MACE-MPA-0 (machine-learned potential) run on ScB₃N₄ (No. 187) (remark: doubtful: it includes the strain energy of another functional's geometry) finished: ΔHf = 0.1 eV atom⁻¹
RPBE run on TaSbO5 (I4mm), at 4.5 GPa finished: calculated smallest direct gap = 2.155 eV
LDA+U run on LiBiV₄O₁₂ (No. 2) (remark: doubtful) finished: CBM effective mass = 2.09 m_0
DFT (PBE) run on LuGa₃O₆ (No. 8), -1.2% (010) biaxial strain finished: unit cell dimension a = 12.68 angstrom, b-axis length = 3.230 angstrom, c-axis length = 5.955 angstrom, density = 6.706 g/cm^3, average nearest-neighbor distance = 1.902 angstrom, minimum first-shell coordination distance d_min of Lu = 2.123 angstrom
PET-OMat-S (machine-learned potential) run on PbSi₅C₆ (No. 156), -2.4% (0001) biaxial strain finished: cell volume per atom = 11 A^3/atom
r2SCAN+D3(BJ)-ATM run on ScBN2 (R-3m) finished: hole conductivity effective mass (directional harmonic mean) = 0.497 m_0
MS2 run on RbSrBr₂I (No. 123) finished: calculated band gap Eg = 4.4 eV
DFT (PBE) run on CSi₃O₈ (No. 42) finished: ΔHf = -2.1 eV atom⁻¹
SevenNet-0 (machine-learned potential) run on TiCo₂Al (No. 123), -1.6% [001] uniaxial strain (remark: without LO-TO splitting) finished: highest optical phonon frequency at Γ = 339 cm⁻¹
DFT (PBE) run on PtTe₂ (platinum ditelluride), free-standing 2D crystal, uniaxial ε = +1.5% along the shortest lattice translation (remark: doubtful) finished: CBM effective mass = 0.21 m_0
DFT (PBEsol) run on CdGeAs₄N₂ (No. 187) finished: calculated band gap Eg = 0.0 eV
GLLB-SC run on Ruddlesden-Popper Sr₂ZrO₄ (remark: doubtful) finished: CBM effective mass = 0.64 m_0
rev-vdW-DF2 run on MnTiO₂Br₂ (No. 25), -1% [100] uniaxial strain finished: unit cell dimension a = 3.408 angstrom, b-axis length = 3.795 angstrom, c-axis length = 8.612 angstrom, density = 4.393 g/cm^3, average nearest-neighbor distance = 2.174 angstrom, minimum first-shell coordination distance d_min of Br = 2.503 angstrom
r2SCAN+rVV10 run on SnSSe (No. 164) finished: calculated band gap Eg = 1.2 eV; vs lab value: SnSSe (alloy, P-3m1): band gap 1.59 eV (nanostructure, diffuse reflectance)
DFT (LDA) run on tetragonal tungsten silicide, -1% (001) biaxial strain finished: mean density of states in a window of roughly ±0.2 eV centred on EF = 0.091 states/eV per atom
CHGNet 0.3.0 (machine-learned potential) run on Rb₄KNaAu₂O₂ (No. 123), -4.5% (001) biaxial strain finished: total energy per atom referenced to zero strain = 17.41 meV/atom, ⟨σ∥⟩ (tension positive) = -1.783 GPa